When hcp Tc (space group P63/mmc) is calculated with r²SCANh, the elastic tensor component C33 is 614 GPa, the elastic tensor component C44 is 102 GPa and the elastic tensor component C66 is 136 GPa. When CaTi2O4-type magnesium chromite is calculated with PBEsol, the computed band gap is 1.33 eV. In the lab, MgCr2O4 (Fd-3m) shows an optical gap of 1.95 eV (nanostructure, diffuse reflectance). We ran G0W0@r²SCAN, plus r²SCAN's shift by spin-orbit coupling on Na₂Ta₄O₁₁ (sodium tantalum oxide) (space group R3̄c, #167) (on the r2SCAN structure) and found that its computed band gap is 5.25 eV. Experiment gives it a band gap of 4.3 eV (powder). We ran PBE on hawleyite (cadmium sulfide) and found that its computed band gap is 1.04 eV. In the lab, it shows a band gap of 2.4 eV (sphalerite). We ran vdW-DF2 on rock-salt SrO (space group Fm-3m) (remark: without LO-TO splitting) and found that its highest Γ-point phonon frequency is 203 cm⁻¹. As measured, it has a highest zone-centre phonon of 227 cm⁻¹ (infrared dielectric response). We ran r²SCAN+D3 on alpha-tin selenide and found that its V/N is 27.2 Å³/atom. Experiment gives SnSe (Fm-3m) a volume of 27.27 Å³/atom (diffraction). When CsCl-type HoRh is calculated with HSE06+D3, the V/N is 18.4 Å³/atom. Experimentally, it has a volume of 19.44 Å³/atom (diffraction). We ran B3LYP on vacancy-ordered double perovskite Rb2TeBr6 (space group Fm-3m) and found that its computed minimum direct band gap is 3.32 eV. We ran BEEF-vdW on scheelite-type barium molybdate and found that its elastic tensor component C33 is 72.4 GPa, its elastic tensor component C44 is 24.7 GPa and its elastic tensor component C66 is 27.1 GPa. When YAB (YAB) (space group R32, #155) is calculated with revPBE+D3, the longitudinal acoustic velocity (vL) is 9.14 km s⁻¹, the speed of sound (shear) is 4.83 km s⁻¹ and the Debye temperature θD is 759 K. When it is measured, the Debye temperature is 820 K (calorimetric, approximate, from specific heat at 1.5-25 K). We ran r²SCAN+rVV10 on Cs2CuCl4 (space group Pnma) and found that its V/N is 31.6 Å³/atom. In experiments on it, the volume is 32.86 Å³/atom (diffraction). When spinel zinc thiochromite (space group Fd3̄m, #227) is calculated with B3LYP, the computed band gap is 2.06 eV. When GdMnO3 (space group Pnma) is calculated with PBE+U, the magnetic moment is 0.60 Bohr magnetons per atom. We ran r²SCAN+rVV10 on Ca₃Cr₂Si₃O₁₂ (space group Ia3̄d, #230) and found that its formation energy from the elements is -3.15 eV/atom. In experiments on Ca3Cr2Si3O12 (Ia-3d), the formation enthalpy is -6034.6 kJ/mol (uvarovite, 298 K). When Cd2SnO4 (space group Pbam) is calculated with HSE06, the formation energy from the elements is -1.35 eV/atom. We ran PBE on CdCl2-type nickel iodide (space group R3̄m, #166) and found that its formation energy from the elements is -0.13 eV/atom. Experiment gives it a formation enthalpy of -23 kcal/mol (CdCl2 type, 298 K).